{"formula": "3C-silicon carbide", "sg": "F-43m, no. 216", "case": "-1.6% axial strain in the [110] direction", "observed": "unstrained SiC (F-43m): volume 10.35 Å³/atom (diffraction)", "xc": "PBE+D3(BJ)", "volume per atom [Å^3/atom]": 10}
{"formula": "AgAlTe2", "sg": "I-42d", "observed": "volume 29.31 Å³/atom (diffraction)", "xc": "GGA-PBE", "volume per atom [Å^3/atom]": 31}
{"formula": "L12 Pt3Sc", "observed": "volume 15.45 Å³/atom (diffraction)", "xc": "GGA-PBEsol", "volume per atom [Å^3/atom]": 15}
{"formula": "TiMo3", "sg": "P2/m", "xc": "SevenNet-l3i5 (machine-learned potential)", "volume per atom [Å^3/atom]": 16}
{"formula": "CsCl-type YZn", "observed": "volume 22.90 Å³/atom (diffraction)", "xc": "GGA-PBEsol", "volume per atom [Å^3/atom]": 22}
{"formula": "CsO3Br", "sg": "R3m, no. 160", "xc": "r²SCAN", "volume per atom [Å^3/atom]": 20}
{"formula": "B4As3N", "sg": "P-43m, no. 215", "xc": "PET-MAD-S 1.6 (machine-learned potential)", "volume per atom [Å^3/atom]": 11}
{"formula": "CaZn2Sb2", "sg": "P-3m1, no. 164", "case": "under biaxial strain of -1.5% in the (0001) plane", "observed": "unstrained CaZn2Sb2 (P-3m1): volume 25.50 Å³/atom (diffraction)", "xc": "r2SCAN+D4", "volume per atom [Å^3/atom]": 25}